Simulation summary

Within r2SCAN+rVV10, averaged at 300 K, åkermanite (Ca₂MgSi₂O₇) is found to have an average hole effective mass of 4.21 m₀.
Within a calculation of effective masses (r2SCAN on HSE06's structure, without spin-orbit coupling), Bi2Mg4O9 (P-3c1) is found to have an average hole effective mass of 4.38 m₀, a hole effective mass in the lightest direction of 2.52 m₀, a m_h* along the heaviest direction of 6.94 m₀, a hole DOS mass of 9.64 m₀, a vertical energy spacing from the valence band edge to the next band below of 0.21 eV and a minimum VB1–VB2 splitting over states near the VBM of 0.00 eV.
Within r2SCAN, averaged at 300 K, over all directions, TiS₃ (P2₁/m) is found to have an average hole effective mass of 0.82 m₀. When it is measured, the hole mass is 0.37 m_e (along a, nano-ARPES).
alpha-NaFeO2-type SrHfN₂ was studied in r2SCAN, averaged at 300 K, over all directions, where its average hole effective mass equals 0.53 m₀.
CdAlSbSe (R3m) was studied in r2SCAN+rVV10, averaged at 300 K, where its average hole effective mass equals 0.43 m₀.
Within r2SCAN+rVV10, averaged at 300 K, B1 MgS is found to have an average hole effective mass of 1.00 m₀.
TbOBr (R3̄m) was studied in r2SCAN, averaged at 300 K, over all directions, where its average hole effective mass equals 1.02 m₀.
Within r2SCAN, averaged at 300 K, over all directions, Hg(SCN)₂ (C2/m) is found to have an average hole effective mass of 1.44 m₀.
Ca2SbH (P4/nmm) was studied in r2SCAN+rVV10, without spin-orbit coupling, averaged at 300 K, over all directions, where its average hole effective mass equals 0.45 m₀.
SnWO4 (Pnna) was studied in r2SCAN+rVV10, averaged at 300 K, where its average hole effective mass equals 2.26 m₀.
Within r2SCAN+U, without spin-orbit coupling, averaged at 300 K, over all directions, NiO (Fm3̄m) is found to have an average hole effective mass of 1.10 m₀. Experimentally, it has a hole mass of 6 m_e (rocksalt).
Within r2SCAN+rVV10, averaged at 300 K, NbBO₄ (I4₁/amd) is found to have an average hole effective mass of 2.02 m₀.
Within r2SCAN, averaged at 300 K, over all directions, SrSc2S4 (Pnma) is found to have an average hole effective mass of 0.81 m₀.
Within r2SCAN, averaged at 300 K, over all directions, cubic ZnS is found to have an average hole effective mass of 0.76 m₀. In experiments on ZnS (F-43m), the hole mass is 0.59 m_e (zincblende, 300 K).
Within r2SCAN+rVV10, without spin-orbit coupling, averaged at 300 K, over all directions, Li4Hf3S8 (R-3m) is found to have an average hole effective mass of 0.80 m₀.
Within r2SCAN+rVV10, without spin-orbit coupling, averaged at 300 K, over all directions, cubic double perovskite Sr₂AlSbO₆ is found to have an average hole effective mass of 1.69 m₀.
Within r2SCAN, averaged at 300 K, over all directions, NaScP2S6 (Fdd2) is found to have an average hole effective mass of 4.04 m₀.
Within r2SCAN+rVV10, without spin-orbit coupling, averaged at 300 K, over all directions, Bi3WO7 (C2) is found to have an average hole effective mass of 1.82 m₀.
YAl₃N₄ (Cm) was studied in r2SCAN, averaged at 300 K, over all directions, where its average hole effective mass equals 2.98 m₀.
ZnAlBS₄ (I4̄) was studied in r2SCAN, averaged at 300 K, over all directions, where its average hole effective mass equals 1.49 m₀.
Within r2SCAN+rVV10, averaged at 300 K, Mg2Ga2O5 (Ima2) is found to have an average hole effective mass of 1.00 m₀.
cristobalite-type BAsO₄ was studied in r2SCAN+rVV10, averaged at 300 K, where its average hole effective mass equals 3.04 m₀.
Within r2SCAN+rVV10, without spin-orbit coupling, averaged at 300 K, over all directions, CaCdSe₂ (P4̄m2) is found to have an average hole effective mass of 3.09 m₀.
Within r2SCAN+rVV10, averaged at 300 K, ZnSiF₆ (R3̄) is found to have an average hole effective mass of 4.49 m₀.